DFT (r2SCAN) predicts that lutetium oxide chloride (Pmmn) has a clamped-ion permittivity ε$_{∞}$ computed with the r2SCAN functional of 3.22. DFT (r2SCAN) predicts that Sr3SiO5 (I4/mcm) has a clamped-ion permittivity ε$_{∞}$ computed with the r2SCAN functional of 3.26. DFT (r2SCAN) predicts that B$_{2}$Be$_{2}$O$_{5}$ (Ccc2) has a clamped-ion permittivity ε$_{∞}$ computed with the r2SCAN functional of 2.85. DFT (r2SCAN) gives the indium protactinium fluoride InPaF$_{6}$ (R-3m) a clamped-ion permittivity ε$_{∞}$ computed with the r2SCAN functional of 2.68. DFT (r2SCAN) predicts that BP$_{2}$Rb$_{3}$ (C2/c) has a clamped-ion permittivity ε$_{∞}$ computed with the r2SCAN functional of 4.02. DFT (r2SCAN) gives Ba2SiP4 (I-42d) a clamped-ion permittivity ε$_{∞}$ computed with the r2SCAN functional of 9.03. DFT (r2SCAN) predicts that the cesium calcium chloride Cs$_{2}$CaCl$_{4}$ (Cmcm) has a clamped-ion permittivity ε$_{∞}$ computed with the r2SCAN functional of 2.52. DFT (r2SCAN) gives the rubidium calcium aluminum fluoride RbCaAlF$_{6}$ (F-43m) a clamped-ion permittivity ε$_{∞}$ computed with the r2SCAN functional of 1.98. DFT (r2SCAN) predicts that the cesium lithium chloride CsLi$_{2}$Cl$_{3}$ (P-4m2) has a clamped-ion permittivity ε$_{∞}$ computed with the r2SCAN functional of 2.58. DFT (r2SCAN) gives Ba$_{3}$GaGeH$_{5}$ (R3m) a clamped-ion permittivity ε$_{∞}$ computed with the r2SCAN functional of 7.92. DFT (r2SCAN) predicts that KAgH2 (I4/mcm) has a clamped-ion permittivity ε$_{∞}$ computed with the r2SCAN functional of 4.55. DFT (r2SCAN) predicts that BeAlF5 (I-4) has a clamped-ion permittivity ε$_{∞}$ computed with the r2SCAN functional of 1.97. DFT (r2SCAN) predicts that B$_{2}$C (P4/mbm) has a clamped-ion permittivity ε$_{∞}$ computed with the r2SCAN functional of 4.67. DFT (r2SCAN) predicts that gamma-indium(II) selenide has a clamped-ion permittivity ε$_{∞}$ computed with the r2SCAN functional of 7.23. Experiment gives it an electronic permittivity of 7.4 (in the basal plane). DFT (r2SCAN) predicts that the strontium copper scandium sulfide SrCuScS$_{3}$ (Cmcm) has a clamped-ion permittivity ε$_{∞}$ computed with the r2SCAN functional of 6.90. DFT (r2SCAN) gives As$_{2}$Ba$_{2}$MgO$_{6}$ (R-3m) a clamped-ion permittivity ε$_{∞}$ computed with the r2SCAN functional of 3.86. DFT (r2SCAN) gives BaAg2SnS4 (I222) a clamped-ion permittivity ε$_{∞}$ computed with the r2SCAN functional of 5.84. DFT (r2SCAN) predicts that SrAuTeF (Cmme) has a clamped-ion permittivity ε$_{∞}$ computed with the r2SCAN functional of 6.36. DFT (r2SCAN) gives the potassium nickel bromide K$_{2}$NiBr$_{6}$ (P4/mnc) a clamped-ion permittivity ε$_{∞}$ computed with the r2SCAN functional of 7.32. DFT (r2SCAN) gives Li2MgGeO4 (C2221) a clamped-ion permittivity ε$_{∞}$ computed with the r2SCAN functional of 2.72. DFT (r2SCAN) gives magnesium chloride bromide (P2$_{1}$/c) a clamped-ion permittivity ε$_{∞}$ computed with the r2SCAN functional of 3.03. DFT (r2SCAN) predicts that BBe$_{2}$FO$_{3}$ (R-3c) has a clamped-ion permittivity ε$_{∞}$ computed with the r2SCAN functional of 2.21. DFT (r2SCAN) gives 4H-indium monophosphide a clamped-ion permittivity ε$_{∞}$ computed with the r2SCAN functional of 9.53. When InP (zincblende, F-43m) is measured, the electronic permittivity is 9.61 (from oscillator fit, infrared reflectance). DFT (r2SCAN) gives the barium copper thorium selenide BaCu$_{2}$ThSe$_{4}$ (C2/m) a clamped-ion permittivity ε$_{∞}$ computed with the r2SCAN functional of 7.07. DFT (r2SCAN) gives magnesium aluminium oxide spinel a clamped-ion permittivity ε$_{∞}$ computed with the r2SCAN functional of 2.90. In experiments on it, the electronic permittivity is 2.95 (square of refractive index, labelled sodium D line). DFT (r2SCAN) predicts that Cs3YF6 (P-1) has a clamped-ion permittivity ε$_{∞}$ computed with the r2SCAN functional of 2.15. DFT (r2SCAN) predicts that ordered Cs$_{1.5}$Li$_{0.5}$S (P2$_{1}$/m) has a clamped-ion permittivity ε$_{∞}$ computed with the r2SCAN functional of 3.57. DFT (r2SCAN) predicts that BBr$_{3}$FrH (Pnma) has a clamped-ion permittivity ε$_{∞}$ computed with the r2SCAN functional of 2.91. DFT (r2SCAN) gives B$_{3}$GeNa (R-3m) a clamped-ion permittivity ε$_{∞}$ computed with the r2SCAN functional of 7.12. DFT (r2SCAN) gives the cesium rubidium gold arsenide CsRb$_{2}$Au$_{3}$As$_{2}$ (R-3m) a clamped-ion permittivity ε$_{∞}$ computed with the r2SCAN functional of 7.27. DFT (r2SCAN) gives KAlO2 (I-42d) a clamped-ion permittivity ε$_{∞}$ computed with the r2SCAN functional of 2.58. DFT (r2SCAN) predicts that As$_{4}$OS$_{3}$·H$_{2}$O (P1) has a clamped-ion permittivity ε$_{∞}$ computed with the r2SCAN functional of 4.84.